With Boltzmann equation in PET-MAD, on a structure that the potential relaxed and DFT didn't, we obtain for MgAg2O2 (space group #92) (temperature: 300) a coherence fraction κC/κL at 300 K (MLIP, BTE) of 6.00 %, a Γ_4ph/Γ_total of heat-carrying modes (300 K, BTE, ML potential) of 11.0 %, a Λ at κ_cum/κL = 0.5 (MLP-based phonon BTE, 300 K) of 22.4 nm, a MLIP lattice thermal conductivity in the a direction at 300 K from the phonon BTE of 3.46 W m⁻¹ K⁻¹, a MLIP-BTE κl ∥ b at 300 K of 3.46 W m⁻¹ K⁻¹ and a c-axis phonon thermal conductivity κph at T = 300 K (Boltzmann transport equation, MLFF) of 4.18 W m⁻¹ K⁻¹.
With Boltzmann equation in PET-MAD, on a structure that the potential relaxed and DFT didn't, we obtain for dibismuth tetroxide (BiO2) (space group #15) (temperature: 300, grain: 50) a coherence fraction κC/κL at 300 K (MLIP, BTE) of 6.00 %, a Γ_4ph/Γ_total of heat-carrying modes (300 K, BTE, ML potential) of 7.4 %, a Λ at κ_cum/κL = 0.5 (MLP-based phonon BTE, 300 K) of 17.2 nm, a MLIP lattice thermal conductivity in the a direction at 300 K from the phonon BTE of 4.99 W m⁻¹ K⁻¹, a MLIP-BTE κl ∥ b at 300 K of 4.09 W m⁻¹ K⁻¹ and a c-axis phonon thermal conductivity κph at T = 300 K (Boltzmann transport equation, MLFF) of 5.19 W m⁻¹ K⁻¹.
With Boltzmann equation in PET-MAD, on a structure that the potential relaxed and DFT didn't, we obtain for Ca2Ge (space group Fm-3m) (temperature: 300) a coherence fraction κC/κL at 300 K (MLIP, BTE) of 4.95 %, a Γ_4ph/Γ_total of heat-carrying modes (300 K, BTE, ML potential) of 11.3 %, a Λ at κ_cum/κL = 0.5 (MLP-based phonon BTE, 300 K) of 11.5 nm, a MLIP lattice thermal conductivity in the a direction at 300 K from the phonon BTE of 5.61 W m⁻¹ K⁻¹, a MLIP-BTE κl ∥ b at 300 K of 5.61 W m⁻¹ K⁻¹ and a c-axis phonon thermal conductivity κph at T = 300 K (Boltzmann transport equation, MLFF) of 5.61 W m⁻¹ K⁻¹.
Calculations on yttrium orthoborate (YBO3) (space group #15) (temperature: 300, grain: 20) with Boltzmann equation in PET-MAD, on a structure that the potential relaxed and DFT didn't yield a coherence fraction κC/κL at 300 K (MLIP, BTE) of 6.72 %, a Γ_4ph/Γ_total of heat-carrying modes (300 K, BTE, ML potential) of 3.5 %, a Λ at κ_cum/κL = 0.5 (MLP-based phonon BTE, 300 K) of 51.9 nm, a MLIP lattice thermal conductivity in the a direction at 300 K from the phonon BTE of 5.79 W m⁻¹ K⁻¹, a MLIP-BTE κl ∥ b at 300 K of 6.08 W m⁻¹ K⁻¹ and a c-axis phonon thermal conductivity κph at T = 300 K (Boltzmann transport equation, MLFF) of 7.02 W m⁻¹ K⁻¹.
With Boltzmann equation in PET-MAD, on a structure that the potential relaxed and DFT didn't, we obtain for Al2BeS4 (space group #121) (temperature: 300, grain: 20) a coherence fraction κC/κL at 300 K (MLIP, BTE) of 0.37 %, a Γ_4ph/Γ_total of heat-carrying modes (300 K, BTE, ML potential) of 4.3 %, a Λ at κ_cum/κL = 0.5 (MLP-based phonon BTE, 300 K) of 138.5 nm, a MLIP lattice thermal conductivity in the a direction at 300 K from the phonon BTE of 28.10 W m⁻¹ K⁻¹, a MLIP-BTE κl ∥ b at 300 K of 28.10 W m⁻¹ K⁻¹ and a c-axis phonon thermal conductivity κph at T = 300 K (Boltzmann transport equation, MLFF) of 28.87 W m⁻¹ K⁻¹.
With Boltzmann equation in PET-MAD, on a structure that the potential relaxed and DFT didn't, we obtain for Mg2HgCdS4 (space group R3m) (temperature: 300) a coherence fraction κC/κL at 300 K (MLIP, BTE) of 3.85 %, a Γ_4ph/Γ_total of heat-carrying modes (300 K, BTE, ML potential) of 17.3 %, a Λ at κ_cum/κL = 0.5 (MLP-based phonon BTE, 300 K) of 13.2 nm, a MLIP lattice thermal conductivity in the a direction at 300 K from the phonon BTE of 4.84 W m⁻¹ K⁻¹, a MLIP-BTE κl ∥ b at 300 K of 4.84 W m⁻¹ K⁻¹ and a c-axis phonon thermal conductivity κph at T = 300 K (Boltzmann transport equation, MLFF) of 0.83 W m⁻¹ K⁻¹.
Calculations on aluminum orthovanadate (AlVO4) (space group #63) (temperature: 300) with Boltzmann equation in PET-MAD, on a structure that the potential relaxed and DFT didn't yield a coherence fraction κC/κL at 300 K (MLIP, BTE) of 2.00 %, a Γ_4ph/Γ_total of heat-carrying modes (300 K, BTE, ML potential) of 3.7 %, a Λ at κ_cum/κL = 0.5 (MLP-based phonon BTE, 300 K) of 43.6 nm, a MLIP lattice thermal conductivity in the a direction at 300 K from the phonon BTE of 25.29 W m⁻¹ K⁻¹, a MLIP-BTE κl ∥ b at 300 K of 21.97 W m⁻¹ K⁻¹ and a c-axis phonon thermal conductivity κph at T = 300 K (Boltzmann transport equation, MLFF) of 18.70 W m⁻¹ K⁻¹.
With Boltzmann equation in PET-MAD, on a structure that the potential relaxed and DFT didn't, we obtain for W4YLa3B16 (space group #6) (temperature: 300) a coherence fraction κC/κL at 300 K (MLIP, BTE) of 0.67 %, a Γ_4ph/Γ_total of heat-carrying modes (300 K, BTE, ML potential) of 3.5 %, a Λ at κ_cum/κL = 0.5 (MLP-based phonon BTE, 300 K) of 186.1 nm, a MLIP lattice thermal conductivity in the a direction at 300 K from the phonon BTE of 29.67 W m⁻¹ K⁻¹, a MLIP-BTE κl ∥ b at 300 K of 36.56 W m⁻¹ K⁻¹ and a c-axis phonon thermal conductivity κph at T = 300 K (Boltzmann transport equation, MLFF) of 25.16 W m⁻¹ K⁻¹.
With Boltzmann equation in PET-MAD, on a structure that the potential relaxed and DFT didn't, we obtain for SnAu2CdO4 (space group #10) (temperature: 300) a coherence fraction κC/κL at 300 K (MLIP, BTE) of 1.26 %, a Γ_4ph/Γ_total of heat-carrying modes (300 K, BTE, ML potential) of 12.6 %, a Λ at κ_cum/κL = 0.5 (MLP-based phonon BTE, 300 K) of 55.8 nm, a MLIP lattice thermal conductivity in the a direction at 300 K from the phonon BTE of 6.93 W m⁻¹ K⁻¹, a MLIP-BTE κl ∥ b at 300 K of 8.75 W m⁻¹ K⁻¹ and a c-axis phonon thermal conductivity κph at T = 300 K (Boltzmann transport equation, MLFF) of 15.74 W m⁻¹ K⁻¹.
Calculations on scandium orthoarsenate (ScAsO4) (space group #141) (temperature: 300) with Boltzmann equation in PET-MAD, on a structure that the potential relaxed and DFT didn't yield a coherence fraction κC/κL at 300 K (MLIP, BTE) of 4.66 %, a Γ_4ph/Γ_total of heat-carrying modes (300 K, BTE, ML potential) of 6.4 %, a Λ at κ_cum/κL = 0.5 (MLP-based phonon BTE, 300 K) of 26.7 nm, a MLIP lattice thermal conductivity in the a direction at 300 K from the phonon BTE of 9.35 W m⁻¹ K⁻¹, a MLIP-BTE κl ∥ b at 300 K of 9.35 W m⁻¹ K⁻¹ and a c-axis phonon thermal conductivity κph at T = 300 K (Boltzmann transport equation, MLFF) of 13.49 W m⁻¹ K⁻¹.
Calculations on Tl2Ba2Mg11Sb2F34 (space group P-1) (temperature: 300) with Boltzmann equation in PET-MAD, on a structure that the potential relaxed and DFT didn't yield a coherence fraction κC/κL at 300 K (MLIP, BTE) of 55.37 %, a Γ_4ph/Γ_total of heat-carrying modes (300 K, BTE, ML potential) of 7.1 %, a Λ at κ_cum/κL = 0.5 (MLP-based phonon BTE, 300 K) of 6.9 nm, a MLIP lattice thermal conductivity in the a direction at 300 K from the phonon BTE of 1.33 W m⁻¹ K⁻¹, a MLIP-BTE κl ∥ b at 300 K of 1.22 W m⁻¹ K⁻¹ and a c-axis phonon thermal conductivity κph at T = 300 K (Boltzmann transport equation, MLFF) of 1.20 W m⁻¹ K⁻¹.
With Boltzmann equation in PET-MAD, on a structure that the potential relaxed and DFT didn't, we obtain for Ti2K2Cs4O7 (space group #14) (temperature: 300) a coherence fraction κC/κL at 300 K (MLIP, BTE) of 44.10 %, a Γ_4ph/Γ_total of heat-carrying modes (300 K, BTE, ML potential) of 18.7 %, a Λ at κ_cum/κL = 0.5 (MLP-based phonon BTE, 300 K) of 6.1 nm, a MLIP lattice thermal conductivity in the a direction at 300 K from the phonon BTE of 0.57 W m⁻¹ K⁻¹, a MLIP-BTE κl ∥ b at 300 K of 0.58 W m⁻¹ K⁻¹ and a c-axis phonon thermal conductivity κph at T = 300 K (Boltzmann transport equation, MLFF) of 0.47 W m⁻¹ K⁻¹.
Calculations on NiMgO2 (space group #164) (temperature: 300) with Boltzmann equation in PET-OMat, on a structure that the potential relaxed and DFT didn't yield a coherence fraction κC/κL at 300 K (MLIP, BTE) of 4.42 %, a Γ_4ph/Γ_total of heat-carrying modes (300 K, BTE, ML potential) of 8.3 %, a Λ at κ_cum/κL = 0.5 (MLP-based phonon BTE, 300 K) of 23.1 nm, a MLIP lattice thermal conductivity in the a direction at 300 K from the phonon BTE of 16.38 W m⁻¹ K⁻¹, a MLIP-BTE κl ∥ b at 300 K of 16.38 W m⁻¹ K⁻¹ and a c-axis phonon thermal conductivity κph at T = 300 K (Boltzmann transport equation, MLFF) of 11.11 W m⁻¹ K⁻¹.
With Boltzmann equation in PET-MAD, on a structure that the potential relaxed and DFT didn't, we obtain for TlCs3Sb2 (space group #72) (temperature: 300) a coherence fraction κC/κL at 300 K (MLIP, BTE) of 22.00 %, a Γ_4ph/Γ_total of heat-carrying modes (300 K, BTE, ML potential) of 20.0 %, a Λ at κ_cum/κL = 0.5 (MLP-based phonon BTE, 300 K) of 7.6 nm, a MLIP lattice thermal conductivity in the a direction at 300 K from the phonon BTE of 0.29 W m⁻¹ K⁻¹, a MLIP-BTE κl ∥ b at 300 K of 0.23 W m⁻¹ K⁻¹ and a c-axis phonon thermal conductivity κph at T = 300 K (Boltzmann transport equation, MLFF) of 0.39 W m⁻¹ K⁻¹.
Calculations on In4ScCu6LuO12 (space group #162) (temperature: 300, grain: 50) with Boltzmann equation in PET-MAD, on a structure that the potential relaxed and DFT didn't yield a coherence fraction κC/κL at 300 K (MLIP, BTE) of 3.95 %, a Γ_4ph/Γ_total of heat-carrying modes (300 K, BTE, ML potential) of 9.9 %, a Λ at κ_cum/κL = 0.5 (MLP-based phonon BTE, 300 K) of 98.5 nm, a MLIP lattice thermal conductivity in the a direction at 300 K from the phonon BTE of 10.36 W m⁻¹ K⁻¹, a MLIP-BTE κl ∥ b at 300 K of 10.36 W m⁻¹ K⁻¹ and a c-axis phonon thermal conductivity κph at T = 300 K (Boltzmann transport equation, MLFF) of 10.19 W m⁻¹ K⁻¹.
Calculations on Ga2NaKSb8 (space group #31) (temperature: 300) with Boltzmann equation in PET-MAD, on a structure that the potential relaxed and DFT didn't yield a coherence fraction κC/κL at 300 K (MLIP, BTE) of 14.51 %, a Γ_4ph/Γ_total of heat-carrying modes (300 K, BTE, ML potential) of 20.4 %, a Λ at κ_cum/κL = 0.5 (MLP-based phonon BTE, 300 K) of 8.9 nm, a MLIP lattice thermal conductivity in the a direction at 300 K from the phonon BTE of 1.36 W m⁻¹ K⁻¹, a MLIP-BTE κl ∥ b at 300 K of 0.34 W m⁻¹ K⁻¹ and a c-axis phonon thermal conductivity κph at T = 300 K (Boltzmann transport equation, MLFF) of 0.36 W m⁻¹ K⁻¹.
With Boltzmann equation in PET-MAD, on a structure that the potential relaxed and DFT didn't, we obtain for Ba3Ag2Te7 (space group #193) (temperature: 300) a coherence fraction κC/κL at 300 K (MLIP, BTE) of 39.82 %, a Γ_4ph/Γ_total of heat-carrying modes (300 K, BTE, ML potential) of 14.6 %, a Λ at κ_cum/κL = 0.5 (MLP-based phonon BTE, 300 K) of 11.5 nm, a MLIP lattice thermal conductivity in the a direction at 300 K from the phonon BTE of 0.36 W m⁻¹ K⁻¹, a MLIP-BTE κl ∥ b at 300 K of 0.36 W m⁻¹ K⁻¹ and a c-axis phonon thermal conductivity κph at T = 300 K (Boltzmann transport equation, MLFF) of 0.59 W m⁻¹ K⁻¹.
Calculations on MoLu6O12 (space group #148) (temperature: 300) with Boltzmann equation in PET-MAD, on a structure that the potential relaxed and DFT didn't yield a coherence fraction κC/κL at 300 K (MLIP, BTE) of 16.91 %, a Γ_4ph/Γ_total of heat-carrying modes (300 K, BTE, ML potential) of 10.3 %, a Λ at κ_cum/κL = 0.5 (MLP-based phonon BTE, 300 K) of 20.3 nm, a MLIP lattice thermal conductivity in the a direction at 300 K from the phonon BTE of 2.55 W m⁻¹ K⁻¹, a MLIP-BTE κl ∥ b at 300 K of 2.55 W m⁻¹ K⁻¹ and a c-axis phonon thermal conductivity κph at T = 300 K (Boltzmann transport equation, MLFF) of 3.88 W m⁻¹ K⁻¹.
Calculations on yttrium orthoscandate (YScO3) (space group #185) (temperature: 300) with Boltzmann equation in PET-MAD, on a structure that the potential relaxed and DFT didn't yield a coherence fraction κC/κL at 300 K (MLIP, BTE) of 6.44 %, a Γ_4ph/Γ_total of heat-carrying modes (300 K, BTE, ML potential) of 5.3 %, a Λ at κ_cum/κL = 0.5 (MLP-based phonon BTE, 300 K) of 59.1 nm, a MLIP lattice thermal conductivity in the a direction at 300 K from the phonon BTE of 10.59 W m⁻¹ K⁻¹, a MLIP-BTE κl ∥ b at 300 K of 10.59 W m⁻¹ K⁻¹ and a c-axis phonon thermal conductivity κph at T = 300 K (Boltzmann transport equation, MLFF) of 10.47 W m⁻¹ K⁻¹. Experiment gives YScO3 (cubic sesquioxide, Ia-3) a thermal conductivity of 4.1 W/(m K) (single crystal, undoped).
Calculations on BiInNi2TiHf (space group #82) (temperature: 300) with Boltzmann equation in PET-MAD, on a structure that the potential relaxed and DFT didn't yield a coherence fraction κC/κL at 300 K (MLIP, BTE) of 2.00 %, a Γ_4ph/Γ_total of heat-carrying modes (300 K, BTE, ML potential) of 6.0 %, a Λ at κ_cum/κL = 0.5 (MLP-based phonon BTE, 300 K) of 44.1 nm, a MLIP lattice thermal conductivity in the a direction at 300 K from the phonon BTE of 8.63 W m⁻¹ K⁻¹, a MLIP-BTE κl ∥ b at 300 K of 8.63 W m⁻¹ K⁻¹ and a c-axis phonon thermal conductivity κph at T = 300 K (Boltzmann transport equation, MLFF) of 6.50 W m⁻¹ K⁻¹.
With Boltzmann equation in PET-MAD, on a structure that the potential relaxed and DFT didn't, we obtain for TaKTe2 (space group #194) (temperature: 300) a coherence fraction κC/κL at 300 K (MLIP, BTE) of 3.38 %, a Γ_4ph/Γ_total of heat-carrying modes (300 K, BTE, ML potential) of 9.7 %, a Λ at κ_cum/κL = 0.5 (MLP-based phonon BTE, 300 K) of 18.4 nm, a MLIP lattice thermal conductivity in the a direction at 300 K from the phonon BTE of 4.26 W m⁻¹ K⁻¹, a MLIP-BTE κl ∥ b at 300 K of 4.26 W m⁻¹ K⁻¹ and a c-axis phonon thermal conductivity κph at T = 300 K (Boltzmann transport equation, MLFF) of 2.10 W m⁻¹ K⁻¹.
Calculations on Mg7Ni8O20 (space group I-4) (temperature: 300) with Boltzmann equation in PET-OMat, on a structure that the potential relaxed and DFT didn't yield a coherence fraction κC/κL at 300 K (MLIP, BTE) of 15.04 %, a Γ_4ph/Γ_total of heat-carrying modes (300 K, BTE, ML potential) of 2.4 %, a Λ at κ_cum/κL = 0.5 (MLP-based phonon BTE, 300 K) of 72.2 nm, a MLIP lattice thermal conductivity in the a direction at 300 K from the phonon BTE of 7.74 W m⁻¹ K⁻¹, a MLIP-BTE κl ∥ b at 300 K of 7.74 W m⁻¹ K⁻¹ and a c-axis phonon thermal conductivity κph at T = 300 K (Boltzmann transport equation, MLFF) of 7.75 W m⁻¹ K⁻¹.
Calculations on GaAgTeS (space group #33) (temperature: 300) with Boltzmann equation in PET-MAD, on a structure that the potential relaxed and DFT didn't yield a coherence fraction κC/κL at 300 K (MLIP, BTE) of 11.67 %, a Γ_4ph/Γ_total of heat-carrying modes (300 K, BTE, ML potential) of 19.1 %, a Λ at κ_cum/κL = 0.5 (MLP-based phonon BTE, 300 K) of 53.9 nm, a MLIP lattice thermal conductivity in the a direction at 300 K from the phonon BTE of 0.84 W m⁻¹ K⁻¹, a MLIP-BTE κl ∥ b at 300 K of 0.72 W m⁻¹ K⁻¹ and a c-axis phonon thermal conductivity κph at T = 300 K (Boltzmann transport equation, MLFF) of 1.02 W m⁻¹ K⁻¹.
Calculations on Nb3LaS6 (space group #182) (temperature: 300) with Boltzmann equation in PET-MAD, on a structure that the potential relaxed and DFT didn't yield a coherence fraction κC/κL at 300 K (MLIP, BTE) of 2.05 %, a Γ_4ph/Γ_total of heat-carrying modes (300 K, BTE, ML potential) of 5.2 %, a Λ at κ_cum/κL = 0.5 (MLP-based phonon BTE, 300 K) of 29.8 nm, a MLIP lattice thermal conductivity in the a direction at 300 K from the phonon BTE of 6.94 W m⁻¹ K⁻¹, a MLIP-BTE κl ∥ b at 300 K of 6.94 W m⁻¹ K⁻¹ and a c-axis phonon thermal conductivity κph at T = 300 K (Boltzmann transport equation, MLFF) of 4.25 W m⁻¹ K⁻¹.
Calculations on K2MgCl4 (space group Pnma) (temperature: 300) with Boltzmann equation in PET-MAD, on a structure that the potential relaxed and DFT didn't yield a coherence fraction κC/κL at 300 K (MLIP, BTE) of 32.25 %, a Γ_4ph/Γ_total of heat-carrying modes (300 K, BTE, ML potential) of 19.4 %, a Λ at κ_cum/κL = 0.5 (MLP-based phonon BTE, 300 K) of 6.6 nm, a MLIP lattice thermal conductivity in the a direction at 300 K from the phonon BTE of 0.54 W m⁻¹ K⁻¹, a MLIP-BTE κl ∥ b at 300 K of 0.71 W m⁻¹ K⁻¹ and a c-axis phonon thermal conductivity κph at T = 300 K (Boltzmann transport equation, MLFF) of 1.05 W m⁻¹ K⁻¹.
With Boltzmann equation in PET-MAD, on a structure that the potential relaxed and DFT didn't, we obtain for indium mononitride (InN) (space group #216) (temperature: 300, grain: 20) a coherence fraction κC/κL at 300 K (MLIP, BTE) of 1.00 %, a Γ_4ph/Γ_total of heat-carrying modes (300 K, BTE, ML potential) of 9.0 %, a Λ at κ_cum/κL = 0.5 (MLP-based phonon BTE, 300 K) of 237.3 nm, a MLIP lattice thermal conductivity in the a direction at 300 K from the phonon BTE of 112.54 W m⁻¹ K⁻¹, a MLIP-BTE κl ∥ b at 300 K of 112.54 W m⁻¹ K⁻¹ and a c-axis phonon thermal conductivity κph at T = 300 K (Boltzmann transport equation, MLFF) of 112.54 W m⁻¹ K⁻¹. Measurements on InN (P63mc) find a thermal conductivity of 120 W/(m K) (295 K) and a thermal conductivity of 1.2 W/(cm K).
With Boltzmann equation in PET-MAD, on a structure that the potential relaxed and DFT didn't, we obtain for Cu2BeSiSe4 (space group I-4) (temperature: 300) a coherence fraction κC/κL at 300 K (MLIP, BTE) of 1.82 %, a Γ_4ph/Γ_total of heat-carrying modes (300 K, BTE, ML potential) of 14.4 %, a Λ at κ_cum/κL = 0.5 (MLP-based phonon BTE, 300 K) of 117.8 nm, a MLIP lattice thermal conductivity in the a direction at 300 K from the phonon BTE of 5.76 W m⁻¹ K⁻¹, a MLIP-BTE κl ∥ b at 300 K of 5.76 W m⁻¹ K⁻¹ and a c-axis phonon thermal conductivity κph at T = 300 K (Boltzmann transport equation, MLFF) of 5.87 W m⁻¹ K⁻¹.
With Boltzmann equation in PET-MAD, on a structure that the potential relaxed and DFT didn't, we obtain for Sn3Mg2S8 (space group #12) (temperature: 300) a coherence fraction κC/κL at 300 K (MLIP, BTE) of 10.00 %, a Γ_4ph/Γ_total of heat-carrying modes (300 K, BTE, ML potential) of 7.0 %, a Λ at κ_cum/κL = 0.5 (MLP-based phonon BTE, 300 K) of 29.6 nm, a MLIP lattice thermal conductivity in the a direction at 300 K from the phonon BTE of 3.04 W m⁻¹ K⁻¹, a MLIP-BTE κl ∥ b at 300 K of 4.19 W m⁻¹ K⁻¹ and a c-axis phonon thermal conductivity κph at T = 300 K (Boltzmann transport equation, MLFF) of 1.24 W m⁻¹ K⁻¹.
Calculations on CdSbAs (space group #24) (temperature: 300) with Boltzmann equation in PET-MAD, on a structure that the potential relaxed and DFT didn't yield a coherence fraction κC/κL at 300 K (MLIP, BTE) of 3.08 %, a Γ_4ph/Γ_total of heat-carrying modes (300 K, BTE, ML potential) of 10.9 %, a Λ at κ_cum/κL = 0.5 (MLP-based phonon BTE, 300 K) of 48.0 nm, a MLIP lattice thermal conductivity in the a direction at 300 K from the phonon BTE of 2.06 W m⁻¹ K⁻¹, a MLIP-BTE κl ∥ b at 300 K of 1.94 W m⁻¹ K⁻¹ and a c-axis phonon thermal conductivity κph at T = 300 K (Boltzmann transport equation, MLFF) of 3.30 W m⁻¹ K⁻¹.
With Boltzmann equation in PET-MAD, on a structure that the potential relaxed and DFT didn't, we obtain for Mg2SeS (space group #166) (temperature: 300) a coherence fraction κC/κL at 300 K (MLIP, BTE) of 4.31 %, a Γ_4ph/Γ_total of heat-carrying modes (300 K, BTE, ML potential) of 11.6 %, a Λ at κ_cum/κL = 0.5 (MLP-based phonon BTE, 300 K) of 13.7 nm, a MLIP lattice thermal conductivity in the a direction at 300 K from the phonon BTE of 5.07 W m⁻¹ K⁻¹, a MLIP-BTE κl ∥ b at 300 K of 5.07 W m⁻¹ K⁻¹ and a c-axis phonon thermal conductivity κph at T = 300 K (Boltzmann transport equation, MLFF) of 5.14 W m⁻¹ K⁻¹.
Calculations on Rb3In3Ge12Si8 (space group Pm-3n) (temperature: 300) with Boltzmann equation in PET-MAD, on a structure that the potential relaxed and DFT didn't yield a coherence fraction κC/κL at 300 K (MLIP, BTE) of 7.33 %, a Γ_4ph/Γ_total of heat-carrying modes (300 K, BTE, ML potential) of 6.8 %, a Λ at κ_cum/κL = 0.5 (MLP-based phonon BTE, 300 K) of 63.1 nm, a MLIP lattice thermal conductivity in the a direction at 300 K from the phonon BTE of 2.27 W m⁻¹ K⁻¹, a MLIP-BTE κl ∥ b at 300 K of 2.27 W m⁻¹ K⁻¹ and a c-axis phonon thermal conductivity κph at T = 300 K (Boltzmann transport equation, MLFF) of 2.27 W m⁻¹ K⁻¹.
With Boltzmann equation in PET-MAD, on a structure that the potential relaxed and DFT didn't, we obtain for germanium oxide (GeO2) (space group #31) (temperature: 300) a coherence fraction κC/κL at 300 K (MLIP, BTE) of 3.27 %, a Γ_4ph/Γ_total of heat-carrying modes (300 K, BTE, ML potential) of 2.5 %, a Λ at κ_cum/κL = 0.5 (MLP-based phonon BTE, 300 K) of 50.9 nm, a MLIP lattice thermal conductivity in the a direction at 300 K from the phonon BTE of 35.15 W m⁻¹ K⁻¹, a MLIP-BTE κl ∥ b at 300 K of 13.55 W m⁻¹ K⁻¹ and a c-axis phonon thermal conductivity κph at T = 300 K (Boltzmann transport equation, MLFF) of 20.73 W m⁻¹ K⁻¹. Measurements on GeO2 (P42/mnm) find a thermal conductivity of 52.9 W/(m K) (film, 1100 nm, along c, 300 K, time-domain thermoreflectance).